{"compound": "orthorhombic ordered Ta1.5Nb1.5W", "space_group": "Imm2", "method": "PET-OMat-S (machine-learned potential)", "remark": "without LO-TO splitting", "highest optical phonon frequency at Γ [1/cm]": 217}
{"compound": "triclinic C5H5BrNO4Re", "space_group": "P-1", "system": "at p = 3 GPa", "method": "r²SCAN+D3(BJ)", "remark": "without LO-TO splitting", "highest optical phonon frequency at Γ [1/cm]": 3368}
{"compound": "trigonal ScSiSe3", "space_group": "P-31m", "method": "rVV10", "remark": "without LO-TO splitting", "highest optical phonon frequency at Γ [1/cm]": 544}
{"compound": "tetragonal SrIn2S4", "space_group": "I422", "method": "PBEsol", "remark": "without LO-TO splitting", "highest optical phonon frequency at Γ [1/cm]": 348}
{"compound": "Hf5Pd3", "space_group": "P4/mmm", "method": "PET-OMat-S (machine-learned potential)", "remark": "without LO-TO splitting", "highest optical phonon frequency at Γ [1/cm]": 155}
{"compound": "monoclinic Ti3Nb2Mo2", "space_group": "C2/m", "method": "PBEsol", "remark": "without LO-TO splitting", "highest optical phonon frequency at Γ [1/cm]": 257}
{"compound": "tetragonal Ti8Re", "space_group": "I4/mmm", "method": "PET-OMat-S (machine-learned potential)", "remark": "without LO-TO splitting", "highest optical phonon frequency at Γ [1/cm]": 269}
{"compound": "trigonal Rh3CuAl2", "space_group": "P3m1", "method": "MACE-MPA-0 (machine-learned potential)", "remark": "without LO-TO splitting", "highest optical phonon frequency at Γ [1/cm]": 331}
{"compound": "trigonal MgHg2S3", "space_group": "P-3m1", "method": "PET-OMAD-S (machine-learned potential)", "remark": "without LO-TO splitting", "highest optical phonon frequency at Γ [1/cm]": 261}
{"compound": "monoclinic Hf2TiSi2", "space_group": "C2/m", "method": "PET-OMat-S (machine-learned potential)", "remark": "without LO-TO splitting", "highest optical phonon frequency at Γ [1/cm]": 493}
{"compound": "C4Cl3CoO4Pb", "space_group": "R3", "method": "LDA+U", "remark": "without LO-TO splitting", "highest optical phonon frequency at Γ [1/cm]": 2119}
{"compound": "wurtzite CdO", "space_group": "P63mc", "system": "-1% uniaxial strain along [11-20]", "method": "AM05", "remark": "without LO-TO splitting", "highest optical phonon frequency at Γ [1/cm]": 436, "measured": "unstrained CdO (rocksalt, Fm-3m): highest zone-centre phonon = 262 cm⁻¹ (infrared measurements)"}
{"compound": "Y2AuZn3", "space_group": "P4mm", "method": "PBEsol", "remark": "without LO-TO splitting", "highest optical phonon frequency at Γ [1/cm]": 170}
{"compound": "tetragonal Mn2Pd3Al", "space_group": "P4mm", "method": "PET-OMat-S (machine-learned potential)", "remark": "without LO-TO splitting", "highest optical phonon frequency at Γ [1/cm]": 277}
{"compound": "tetragonal GeBi2Te4", "space_group": "I-4m2", "method": "optB88-vdW", "remark": "without LO-TO splitting", "highest optical phonon frequency at Γ [1/cm]": 99, "measured": "GeBi2Te4 (R-3m): highest zone-centre phonon = 159.8 cm⁻¹ (single crystal, 4 K, Raman scattering)"}
{"compound": "tetragonal Ba2PdF6", "space_group": "I4/mmm", "method": "MACE-MPA-0 (machine-learned potential)", "remark": "doubtful: it relaxed to a cell whose proportions differ from the given one's by over 8%; without LO-TO splitting", "highest optical phonon frequency at Γ [1/cm]": 467}
{"compound": "Rb2FeSe2O6", "space_group": "R-3m", "method": "r2SCAN", "remark": "without LO-TO splitting", "highest optical phonon frequency at Γ [1/cm]": 787}
{"compound": "rhombohedral In4NPSb2", "space_group": "R3m", "method": "PET-MAD-S 1.6 (machine-learned potential)", "remark": "without LO-TO splitting", "highest optical phonon frequency at Γ [1/cm]": 515}
{"compound": "In6P3NSb2", "space_group": "P3m1", "method": "PET-MAD-S 1.6 (machine-learned potential)", "remark": "without LO-TO splitting", "highest optical phonon frequency at Γ [1/cm]": 523}
{"compound": "Sr2NiO2ClI", "space_group": "I4mm", "method": "PET-OMat-S (machine-learned potential)", "remark": "doubtful: it relaxed to a cell whose proportions differ from the given one's by over 8%; without LO-TO splitting", "highest optical phonon frequency at Γ [1/cm]": 461}
{"compound": "SrNi2P2", "space_group": "I4/mmm", "method": "PBEsol", "remark": "without LO-TO splitting", "highest optical phonon frequency at Γ [1/cm]": 337}
{"compound": "BaAl2ZrO6", "space_group": "P4/mmm", "method": "rigid-ion Morse (force field)", "remark": "without LO-TO splitting", "highest optical phonon frequency at Γ [1/cm]": 883}
{"compound": "tetragonal Ni4FeAl5", "space_group": "P4/mmm", "method": "MACE-MPA-0 (machine-learned potential)", "remark": "without LO-TO splitting", "highest optical phonon frequency at Γ [1/cm]": 334}
{"compound": "tetragonal Ru6CoSi7", "space_group": "P4/mmm", "method": "HSE06", "remark": "without LO-TO splitting", "highest optical phonon frequency at Γ [1/cm]": 501}